Computed values

We ran PET-MAD-S 1.6 (machine-learned potential) on trigonal ZrRbCsF6 (P3m1, No. 156) and found that its volume per atom is 18.5 Å³/atom. When cubic GaB3P4 (P-43m, No. 215) is calculated with DFT-r2SCAN, the volume per atom is 13.8 Å³/atom. When monoclinic Ga4Te2SeS (Cm, No. 8) is calculated with PET-OMat-S+D3(BJ) (machine-learned potential), the volume per atom is 26.4 Å³/atom. When monoclinic Ga3AsP2 (Cc, No. 9) is calculated with PET-MAD-S 1.6 (machine-learned potential), the volume per atom is 21.0 Å³/atom. When tetragonal GeO2 (I41/amd, No. 141) is calculated with DFT-PBEsol, the volume per atom is 10.5 Å³/atom. Measurements on GeO2 (P42/mnm) find a volume of 9.21 Å³/atom (diffraction). When CdI2-type FeCl2 is calculated with rev-vdW-DF2, the volume per atom is 20.3 Å³/atom. Experimentally, FeCl2 (R-3m) has a volume of 21.91 Å³/atom (diffraction). When spinel CdIn2O4 (Fd-3m) is calculated with PBEsol+D3(BJ), the volume per atom is 13.7 Å³/atom. In the lab, it shows a volume of 13.75 Å³/atom (diffraction). We ran DFT-r2SCAN on rhombohedral ZnHgTe2 (R3m, No. 160) and found that its volume per atom is 31.9 Å³/atom. We ran DFT-PBEsol on CoAgSi4 (R-3m) and found that its volume per atom is 15.1 Å³/atom. We ran WC on orthorhombic FeS (Pnma, No. 62) and found that its volume per atom is 11.6 Å³/atom. As measured, FeS (P-62c) has a volume of 15.08 Å³/atom (294 K, diffraction). When rhombohedral GeSb2S2Te2 (R3m, No. 160) is calculated with rev-vdW-DF2, the volume per atom is 26.9 Å³/atom. When monoclinic Pt3S2Se4 (C2/m, No. 12) is calculated with PBE+D3(BJ), the volume per atom is 19.1 Å³/atom. We ran rev-vdW-DF2 on tetragonal Fe2AsCl (P4mm, No. 99) and found that its volume per atom is 17.7 Å³/atom. We ran MACE-MPA-0 (machine-learned potential) on wolframite-type ScNbO4 (P2/c) and found that its volume per atom is 12.1 Å³/atom. We ran EAM (force field) on TiW4 (C2/m) and found that its volume per atom is 16.2 Å³/atom. We ran DFT-PBE on fluorite-type NiSi2 and found that its volume per atom is 13.5 Å³/atom. When it is measured, the volume is 13.17 Å³/atom (diffraction).